Relaxed structures from a DFT study of SiGe (F-43m) with S on 3.12% of the Ge sites (7.3×10²⁰ cm⁻³); ordered alloy, periodic array of neutral dopants, at the undoped r2SCAN lattice

They can include metastable forms, forms that only their symmetry keeps from distorting, and reference structures, such as a clean host or a free molecule. Many lattices were held, and may come from another functional.

A doped cell (31 Ge, 1 S and 32 Si atoms, net moment 0.7 μB), relaxed in r2SCAN on the undoped crystal's lattice:
64
Lattice="11.0936 0 0 0 11.0936 0 0 0 11.0936" pbc="T T T"
Ge 8.335 2.745 0.022
Ge 5.526 5.526 0.011
Ge 11.084 5.542 0.009
Ge 2.745 8.335 0.022
Ge 8.284 8.284 0.019
Ge 5.542 11.084 0.009
Si 1.421 1.421 1.359
Si 6.93 1.367 1.4
Si 4.148 4.148 1.402
Si 9.697 4.159 1.397
Si 1.367 6.93 1.4
Si 6.906 6.906 1.4
Si 4.159 9.697 1.397
Si 9.577 9.577 1.516
Ge 11.071 2.745 2.759
Ge 5.54 2.76 2.777
Ge 2.76 5.54 2.777
Ge 8.306 5.536 2.788
Ge 5.536 8.306 2.788
Ge 11.075 8.284 2.81
Ge 2.745 11.071 2.759
Ge 8.284 11.075 2.81
Si 4.143 1.375 4.154
Si 9.694 1.367 4.164
Si 1.375 4.143 4.154
Si 6.922 4.145 4.172
Si 4.145 6.922 4.172
Si 9.693 6.906 4.188
Si 1.367 9.694 4.164
Si 6.906 9.693 4.188
Ge 2.772 2.772 5.538
Ge 8.316 2.76 5.554
Ge 5.537 5.537 5.556
Ge 11.083 5.526 5.568
Ge 2.76 8.316 5.554
Ge 8.306 8.306 5.558
Ge 5.526 11.083 5.568
Ge 11.084 11.084 5.552
Si 1.387 1.387 6.919
Si 9.691 4.148 6.945
Si 4.153 4.153 6.94
Si 6.922 6.922 6.949
Si 4.148 9.691 6.945
Si 9.697 9.697 6.935
Si 6.94 1.375 6.951
Si 1.375 6.94 6.951
Ge 2.789 0.023 8.304
Ge 0.023 2.789 8.304
Ge 5.556 2.772 8.321
Ge 8.316 5.54 8.334
Ge 2.772 5.556 8.321
Ge 5.54 8.316 8.334
Ge 11.071 8.335 8.348
Ge 8.335 11.071 8.348
Si 4.175 1.387 9.707
Si 9.735 1.421 9.673
Si 6.94 4.143 9.719
Si 1.387 4.175 9.707
Si 4.143 6.94 9.719
Si 9.694 6.93 9.726
Si 1.421 9.735 9.673
Si 6.93 9.694 9.726
S 0.148 0.148 10.946
Ge 2.789 2.789 11.071

A doped cell (31 Ge, 1 S and 32 Si atoms), relaxed in r2SCAN on the undoped crystal's lattice:
64
Lattice="11.0936 0 0 0 11.0936 0 0 0 11.0936" pbc="T T T"
S 0 0 0
Ge 5.547 0 0
Ge 8.32 2.773 0.011
Ge 0 5.547 0
Ge 5.547 5.547 0
Ge 2.773 8.32 0.011
Si 1.426 1.426 1.426
Si 6.929 1.388 1.388
Si 4.157 4.157 1.387
Si 9.706 4.165 1.388
Si 1.388 6.929 1.388
Si 6.937 6.937 1.387
Si 4.165 9.706 1.388
Si 9.667 9.667 1.426
Ge 8.32 0.011 2.773
Ge 5.544 2.774 2.774
Ge 11.082 2.773 2.773
Ge 2.774 5.544 2.774
Ge 8.32 5.55 2.774
Ge 0.011 8.32 2.773
Ge 5.55 8.32 2.774
Ge 2.773 11.082 2.773
Si 4.157 1.387 4.157
Si 9.706 1.388 4.165
Si 1.387 4.157 4.157
Si 6.934 4.16 4.16
Si 4.16 6.934 4.16
Si 9.706 6.937 4.157
Si 1.388 9.706 4.165
Si 6.937 9.706 4.157
Ge 0 0 5.547
Ge 5.547 0 5.547
Ge 2.774 2.774 5.544
Ge 8.32 2.774 5.55
Ge 0 5.547 5.547
Ge 5.547 5.547 5.547
Ge 2.774 8.32 5.55
Ge 8.32 8.32 5.544
Si 1.388 1.388 6.929
Si 6.937 1.387 6.937
Si 4.16 4.16 6.934
Si 9.706 4.157 6.937
Si 1.387 6.937 6.937
Si 6.934 6.934 6.934
Si 4.157 9.706 6.937
Si 9.706 9.706 6.929
Ge 2.773 0.011 8.32
Ge 0.011 2.773 8.32
Ge 5.55 2.774 8.32
Ge 2.774 5.55 8.32
Ge 8.32 5.544 8.32
Ge 5.544 8.32 8.32
Ge 11.082 8.32 8.32
Ge 8.32 11.082 8.32
Si 4.165 1.388 9.706
Si 9.667 1.426 9.667
Si 1.388 4.165 9.706
Si 6.937 4.157 9.706
Si 4.157 6.937 9.706
Si 9.706 6.929 9.706
Si 1.426 9.667 9.667
Si 6.929 9.706 9.706
Ge 2.773 2.773 11.082
Ge 8.32 8.32 11.082
